| compound | symmetry | case | functional | result | lab value |
|---|---|---|---|---|---|
| orthorhombic PAsO₄ | Pnma | substitutional Si on the P site, 1 of 8 replaced | PBE+D3(BJ) | calculated maximum gap around the Fermi energy 4.454 eV; calculated highest occupied to lowest unoccupied eigenvalue gap 0.255 eV | - |
| alpha-MoCl₃ | - | - | B3LYP | calculated maximum gap around the Fermi energy 3.362 eV; calculated highest occupied to lowest unoccupied eigenvalue gap 3.362 eV; highest spin moment of any atom 1.922 Bohr magnetons | - |
| monoclinic Fe₂TeSO₈F₂ | C2 | neutral O vacancy (site 3 of 4), 28-atom supercell | DFT (PBE) | calculated maximum gap around the Fermi energy 0.714 eV; calculated highest occupied to lowest unoccupied eigenvalue gap 0.714 eV | - |
| monoclinic LiAsSe₂ | C2/m | substitutional P on the As site, 1 of 8 replaced | DFT (r2SCAN) | calculated maximum gap around the Fermi energy 0.453 eV; calculated highest occupied to lowest unoccupied eigenvalue gap 0.453 eV | undoped LiAsSe2 (Cc): band gap 1.11 eV (powder) |
| monoclinic SnGeSiN₄ | Pm | neutral Ge on the Si site (site 1 of 2), 28-atom supercell | DFT (r2SCAN) | calculated maximum gap around the Fermi energy 2.155 eV; calculated highest occupied to lowest unoccupied eigenvalue gap 2.155 eV | - |
| trigonal Zn₃In₂Te₆ | P3m1 | substitutional Ge on the In site (4-fold site), 1 of 6 replaced | PBEsol0 | calculated maximum gap around the Fermi energy 0.525 eV; calculated highest occupied to lowest unoccupied eigenvalue gap 0.000 eV | - |
| rhombohedral In₃GaO₆ | R3 | - | revPBE | calculated maximum gap around the Fermi energy 1.530 eV; calculated highest occupied to lowest unoccupied eigenvalue gap 1.530 eV | - |
| trigonal MgCdTe₂ | P3m1 | neutral Cd on the Mg site, 36-atom supercell | HSE06@PBE | calculated maximum gap around the Fermi energy 2.138 eV; calculated highest occupied to lowest unoccupied eigenvalue gap 2.138 eV | - |